compound; space group; system; measured; functional; result
Ga5AlPAs5; Pm, #6; -; -; GFN1-xTB (tight binding); lowest zone-center optical phonon frequency (negative if imaginary) 45.44 cm-1
BaIrAgIn2; I4mm, #107; -; -; PET-MAD-S 1.6 (machine-learned potential); lowest zone-center optical phonon frequency (negative if imaginary) 65.39 cm-1
α-AlF3; -; +1.5% [1-100]/[11-20] shear strain; unstrained AlF3 (R-3c): refractive index = 1.385; PBEsol; "lowest zone-center optical phonon frequency (negative if imaginary) 95.37 cm-1; mean electronic dielectric constant ε∞ 1.980; directionally averaged long-wavelength refractive index 1.407"
wurtzite GaSb; P63mc, #186; under uniaxial strain of -0.5% in the [0001] direction; -; PBE; lowest zone-center optical phonon frequency (negative if imaginary) 35.68 cm-1
WVSn2S8; C2/m, #12; -; -; MACE-MPA-0 (machine-learned potential); lowest zone-center optical phonon frequency (negative if imaginary) -92.84 cm-1
ZrOS; P213; -; -; PBEsol; lowest zone-center optical phonon frequency (negative if imaginary) 138.2 cm-1
Ga3PAs2; P3m1, #156; +1.5% equibiaxial strain in (0001), other strain components zero; -; PET-MAD-S 1.6 (machine-learned potential); lowest zone-center optical phonon frequency (negative if imaginary) 59.19 cm-1
HfO2; P42/nmc, #137; -; -; LDA; lowest zone-center optical phonon frequency (negative if imaginary) 103.6 cm-1
wurtzite InN; P63mc, #186; under 1.5 GPa pressure; -; GFN1-xTB (tight binding); lowest zone-center optical phonon frequency (negative if imaginary) 67.03 cm-1
Ca3In; Fm-3m, #225; under biaxial strain of -0.75% in the (111) plane; -; PBEsol; lowest zone-center optical phonon frequency (negative if imaginary) 83.77 cm-1
BaB6; Pm-3m; -2.4% biaxial strain in the (110) plane; -; PET-OMAD-S+D3(BJ) (machine-learned potential); lowest zone-center optical phonon frequency (negative if imaginary) 219.3 cm-1
fluorite-type SrF2; -; under 2 GPa pressure; SrF2 (Fm-3m): electronic permittivity = 2.07 (on a single crystal); PBE+D4; "lowest zone-center optical phonon frequency (negative if imaginary) 221.7 cm-1; mean electronic dielectric constant ε∞ 2.247"
GaAlP2; P3m1, #156; -; -; LDA; lowest zone-center optical phonon frequency (negative if imaginary) 67.10 cm-1
Ta6AlSi; Pm-3, #200; -; -; SevenNet-l3i5 (machine-learned potential); lowest zone-center optical phonon frequency (negative if imaginary) 78.84 cm-1
ThCd2; P6/mmm, #191; -; -; PBEsol; lowest zone-center optical phonon frequency (negative if imaginary) 68.77 cm-1
CaCu2PbSe4; I-4, #82; -; -; MACE-MPA-0 (machine-learned potential); lowest zone-center optical phonon frequency (negative if imaginary) 40.49 cm-1
SnGeO4; -; atomically thin sheet; -; rigid-ion Morse (force field); lowest zone-center optical phonon frequency (negative if imaginary) 124.4 cm-1
hexagonal NbB2; -; +2.4% equibiaxial strain in (0001), other strain components zero; -; PET-OMAD-S (machine-learned potential); lowest zone-center optical phonon frequency (negative if imaginary) 382.9 cm-1
PdPtNi2; P2/m, #10; -; -; SevenNet-0 (machine-learned potential); lowest zone-center optical phonon frequency (negative if imaginary) 46.65 cm-1
BN; P63/mmc, #194; +2% equibiaxial strain in (0001), other strain components zero; -; GFN1-xTB (tight binding); lowest zone-center optical phonon frequency (negative if imaginary) 20.10 cm-1
CdZnO2; P3m1; -2.25% biaxial strain in the (0001) plane, other dimensions held; -; PBEsol; lowest zone-center optical phonon frequency (negative if imaginary) 51.31 cm-1
Ni3Au5; P4mm, #99; -; -; EAM (force field); lowest zone-center optical phonon frequency (negative if imaginary) 40.87 cm-1
In3GaSe3S; P3m1, #156; under biaxial strain of -3% in the (0001) plane; -; PET-MAD-S 1.6+D3(BJ) (machine-learned potential); lowest zone-center optical phonon frequency (negative if imaginary) 19.01 cm-1
L10 NiFe; -; under biaxial strain of +0.5% in the (001) plane; -; PBE; lowest zone-center optical phonon frequency (negative if imaginary) 201.4 cm-1
BaSrTi2O6; R3m; +1% biaxial strain in the (0001) plane; Ba0.5Sr0.5TiO3 (alloy, Pm-3m): electronic permittivity = 5.43 (298 K, square of refractive index, film deposited at 25% OMR, refractive index squared), refractive index = 2.37 (film, at 600 nm, 298 K); PBEsol; "lowest zone-center optical phonon frequency (negative if imaginary) 80.50 cm-1; mean electronic dielectric constant ε∞ 6.092; directionally averaged long-wavelength refractive index 2.468; Δn (ne − no) -0.075"
Pb2SSe; -; sheet, -1% uniaxial strain in its plane, at right angles to a shortest lattice vector; -; PBE; lowest zone-center optical phonon frequency (negative if imaginary) 20.19 cm-1
NaLiCl2; P4/mmm, #123; -4.5% equibiaxial strain in (001), other strain components zero; -; PBE; "lowest zone-center optical phonon frequency (negative if imaginary) -83.16 cm-1; mean electronic dielectric constant ε∞ 2.761; directionally averaged long-wavelength refractive index 1.661; Δn (ne − no) 0.006"
GeSi3; P-4m2; -; -; PBEsol; lowest zone-center optical phonon frequency (negative if imaginary) 116.5 cm-1
SrPbRu2O6; I-42m, #121; -; -; MACE-MPA-0 (machine-learned potential); lowest zone-center optical phonon frequency (negative if imaginary) -86.51 cm-1
ZrSe2; P-3m1; -4.5% uniaxial strain along [11-20]; -; PBE+D3(BJ); lowest zone-center optical phonon frequency (negative if imaginary) 112.1 cm-1
Ag5CuSn2; P21/m, #11; -; -; PET-OMat-S (machine-learned potential); lowest zone-center optical phonon frequency (negative if imaginary) 16.74 cm-1
beta-SnSe; -; -; -; rev-vdW-DF2; lowest zone-center optical phonon frequency (negative if imaginary) -44.13 cm-1